{"formula": "Cu3 Ge2 Y1", "sg": "P6/mmm", "xc": "r²SCAN", "volume [Å^3/atom]": 15.9}
{"formula": "C6 Cr3 Li3 O24 Sc4", "sg": "P1̄", "xc": "r²SCAN", "volume [Å^3/atom]": 10.2}
{"formula": "ordered Sc₀.₇₅In₀.₂₅N", "sg": "Cmmm", "xc": "r²SCAN", "volume [Å^3/atom]": 11.7}
{"formula": "Cl3 Pb1 Rb1", "sg": "P6₃/mmc", "xc": "r2SCAN+rVV10", "volume [Å^3/atom]": 37.2}
{"formula": "O12 Ti6 V1", "sg": "P1", "xc": "HSE06", "volume [Å^3/atom]": 10.1}
{"formula": "Ga3Nb3Sb5O17", "sg": "P-1", "case": "no spin", "xc": "r2SCAN+rVV10", "volume [Å^3/atom]": 13.2}
{"formula": "Rb5ZnGeBr3", "sg": "P4/nmm", "xc": "r²SCAN", "volume [Å^3/atom]": 45.0}
{"formula": "Cu3 Fe1 Ga1 O9 Rh3", "sg": "P3m1", "xc": "HSE06", "volume [Å^3/atom]": 11.4}
{"formula": "CsHgF2", "sg": "I-4m2", "xc": "r²SCAN", "volume [Å^3/atom]": 27.1}
{"formula": "Ba1 O2 Zr1", "sg": "P4mm", "xc": "r²SCAN", "volume [Å^3/atom]": 20.0}
{"formula": "In2 Pt1 Se5", "sg": "I4̄m2", "xc": "r²SCAN", "volume [Å^3/atom]": 26.1}
{"formula": "S7 Si3", "sg": "P1", "xc": "r2SCAN+rVV10", "volume [Å^3/atom]": 24.0}
{"formula": "Cr1 Mo1 N4 Y1", "sg": "Pmmn", "xc": "r²SCAN", "volume [Å^3/atom]": 11.4}
{"formula": "Ge3 Se4", "sg": "C2/m", "xc": "r2SCAN+rVV10", "volume [Å^3/atom]": 26.9}
{"formula": "In2 Pb1 Te4", "sg": "P4/nbm", "xc": "r2SCAN+rVV10", "volume [Å^3/atom]": 34.3}
{"formula": "Ga1 W1", "sg": "C2/m", "xc": "r²SCAN", "volume [Å^3/atom]": 18.1}
{"formula": "PdPt2Au", "sg": "Pmmn", "xc": "r²SCAN", "volume [Å^3/atom]": 15.7}
{"formula": "Ag2 In1 O6 Sb1", "sg": "Cccm", "xc": "r2SCAN+rVV10", "volume [Å^3/atom]": 12.8}
{"formula": "Mn1 O7 Ru1 S1", "sg": "P1̄", "xc": "r2SCAN+U+rVV10", "volume [Å^3/atom]": 11.4}
{"formula": "As4 Si1 V4", "sg": "P2₁/m", "xc": "r2SCAN+rVV10", "volume [Å^3/atom]": 15.7}
{"formula": "Zr2SiO6", "sg": "P21/c", "xc": "r²SCAN", "volume [Å^3/atom]": 11.3}
{"formula": "Cr3 La1", "sg": "I4/mmm", "xc": "r²SCAN", "volume [Å^3/atom]": 18.6}
{"formula": "C1 Co5 Ni4", "sg": "Immm", "xc": "r²SCAN", "volume [Å^3/atom]": 10.3}
{"formula": "Sc3O4", "sg": "Pnma", "xc": "r²SCAN", "volume [Å^3/atom]": 11.1}
{"formula": "CuO", "sg": "Cccm", "xc": "r²SCAN", "volume [Å^3/atom]": 9.8, "experiment": "CuO (C2/c): volume = 10.11 Å³/atom (diffraction)"}
{"formula": "Ge2 N1", "sg": "P2₁/c", "xc": "r²SCAN", "volume [Å^3/atom]": 19.8}
{"formula": "In2 O5 Ta1", "sg": "P1̄", "xc": "r²SCAN", "volume [Å^3/atom]": 13.4}
{"formula": "B3 N4 Si1", "sg": "R3̄m", "xc": "r²SCAN", "volume [Å^3/atom]": 10.1}
{"formula": "NaCrTe2", "sg": "P-3m1", "xc": "r²SCAN", "volume [Å^3/atom]": 26.4}
{"formula": "Ca1 Fe1 N2", "sg": "P2₁/c", "xc": "r²SCAN", "volume [Å^3/atom]": 12.9}
{"formula": "Fe5Ir2Ga", "sg": "P4/mmm", "xc": "r²SCAN", "volume [Å^3/atom]": 13.1}
{"formula": "C1 Co1 F1 O3", "sg": "Pnma", "xc": "r2SCAN+U+rVV10", "volume [Å^3/atom]": 10.1}